Computed values

Ti2SiGe in C2/m, No. 12, (010) facet, 7.3-Å-thick slab | PBEsol | work function: 4.04 eV
Sn2Ni3Sb2 in C2/m, No. 12, (001) facet, 5.1-Å-thick slab | LDA | work function: 4.46 eV
ZrHfN2 in Pmmn, No. 59, (100) facet, 4.7-Å-thick slab | PBEsol | work function: 3.72 eV
MnPS3 in C2/m, No. 12, ultrathin sheet, 1 ML | LDA (remark: not the ground state) | work function: 5.43 eV [lab value: MnPS3 (layered MPS3 structure, C2/m): work function 5.45 eV (few layers, 13 layers, (001) face, ARPES secondary electron cutoff)]
NiZnS4 in P21/c, (010) surface, 8.6 Å film | LDA | work function: 4.94 eV
CoRh in P-6m2, No. 187, (11-20) facet, 5.3-Å-thick slab | revPBE | work function: 4.03 eV
C54 TiGe2 in Fddd, No. 70, (001) facet, 4.4-Å-thick slab | PBE | work function: 3.81 eV
PtHfSe3Te in Pm, No. 6, ultrathin sheet, 2 monolayers | r2SCAN+D3(BJ) (remark: doubtful) | work function: 4.99 eV
SnMnCa in P4/nmm, No. 129, (100) facet, 11.1-Å-thick slab | r²SCAN (remark: not the ground state) | work function: 3.38 eV
Mn2BaP2 in I4/mmm, No. 139, (101) facet, 10.8-Å-thick slab | r²SCAN (remark: doubtful) | work function: 3.80 eV
In2SbBi, Sn_Bi (site 2 of 3) in a sheet, site fraction 1/6 | PBEsol (remark: doubtful) | work function: 4.69 eV
ZrBaPI in R3m, No. 160, (11-20) facet, 8.1-Å-thick slab | vdW-DF-cx | work function: 2.38 eV